First-principles data

orthorhombic Cu$_2$CdSiTe$_4$ (Ama2, orthorhombic), sheared by +6.75% between the [100] and [010] axes by hybrid DFT (HSE06) → calculated smallest direct gap 1.197 eV, hole mass (harmonic mean over directions) 0.267 m_e, energy relative to the unstrained cell 6.185 meV/atom, shear stress 1.032 GPa
C16H10HgN4O2 (P-1) by M06-SX → calculated smallest direct gap 3.081 eV
tetragonal ordered Mo$_{0.5}$W$_{0.5}$O$_3$ (P4mm, tetragonal), (001) in-plane biaxial strain of -3%, no out-of-plane cell relaxation by AM05 (remark: doubtful: the gap is so narrow that the bands may be crossed or inverted) → calculated smallest direct gap 0.133 eV
rhombohedral ZrSn$_2$S$_3$Se$_3$ (R3, rhombohedral) by PBE0 → calculated smallest direct gap 2.239 eV
tetragonal Ag$_2$InGaSe$_4$ (I$\bar{4}$, tetragonal) by GW (G0W0 from r2SCAN) → calculated smallest direct gap 2.614 eV [expt.: AgGa0.5In0.5Se2 (alloy, I-42d): band gap 1.4 eV (optical transmission edge)]
CI4 (I-42m), +1.6% uniaxial strain along [110], other dimensions held by B3LYP → calculated smallest direct gap 2.398 eV
β-tin monoselenide, under biaxial strain of -3% in the (001) plane by rVV10 → calculated smallest direct gap 0.360 eV [expt.: unstrained SnSe (orthorhombic (GeS-type, Pnma)): smallest direct gap 1.07 eV (single crystal, 20 K, photoreflectance)]
monoclinic H$_3$PSe$_4$ (Cm, monoclinic) by TASK → calculated smallest direct gap 2.917 eV
ScGaN2 (P3m1), at 3 GPa by hybrid DFT (HSE06) → calculated smallest direct gap 3.562 eV
GaBN2 (P3m1) by QSGW → calculated smallest direct gap 5.571 eV
trigonal ordered In$_{0.5}$Ga$_{0.5}$N (P$\bar{3}$m1, trigonal) by DFT (PBEsol) → calculated smallest direct gap 0.749 eV [expt.: In0.5Ga0.5N (alloy, wurtzite, P63mc): band gap 1.75 eV (film, 295 K, optical absorption)]
monoclinic indium(III) oxide (In$_2$O$_3$) (C2/m, monoclinic), P = 8 GPa by HLE16 → calculated smallest direct gap 1.947 eV [expt.: In2O3 (cubic, Ia-3) at ambient pressure: band gap 2.8 eV]
ScTaN2O (P4mm) by DFT (LDA) → calculated smallest direct gap 1.295 eV
rhombohedral potassium hexafluorophosphate (KPF$_6$) (R$\bar{3}$, rhombohedral), sheared by +5.4% between the [0001] and [11$\bar{2}$0] axes by hybrid DFT (HSE06) → calculated smallest direct gap 9.733 eV, hole mass (harmonic mean over directions) 4.495 m_e, energy relative to the unstrained cell 0.885 meV/atom, shear stress 0.378 GPa
LiNaSO4 (I-4) by hybrid DFT (HSE06) → calculated smallest direct gap 7.527 eV
rhombohedral ordered Mg$_{0.6}$Hg$_{0.4}$Se (R3m, rhombohedral) by DFT (r2SCAN) → calculated smallest direct gap 0.564 eV
Pb4H6Cl10Si4 (P-1), -3.6% uniaxial strain along [100], other dimensions held by rVV10 → calculated smallest direct gap 1.853 eV
orthorhombic thallium lead iodide (TlPbI$_3$) (Pnma, orthorhombic) by hybrid DFT (HSE06) → calculated smallest direct gap 3.210 eV [expt.: TlPbI3 (Cmcm): band gap 2.25 eV (single crystal)]
trigonal Ba$_3$P$_2$O$_2$Se$_6$ (P$\bar{3}$m1, trigonal) by DFT (r2SCAN) → calculated smallest direct gap 1.422 eV
KAuS2 (Cmcm) by hybrid DFT (HSE06) → calculated smallest direct gap 2.331 eV, hole mass (harmonic mean over directions) 1.183 m_e
GeSn4S7Se3 (P3m1), on the lattice of ZrSn4S7Se3 by hybrid DFT (HSE06) → calculated smallest direct gap 1.332 eV
triclinic H$_3$Se$_2$ (P1, triclinic) by HSE06+D3(BJ) → calculated smallest direct gap 3.911 eV
monoclinic Ga$_6$SbN$_2$As$_5$ (Cm, monoclinic) by B1WC → calculated smallest direct gap 0.923 eV
Cs2InBiI6 (cesium indium bismuth iodide) (Fm-3m), (111) plane strained biaxially by -3% by GW (G0W0 from r2SCAN) → calculated smallest direct gap 1.296 eV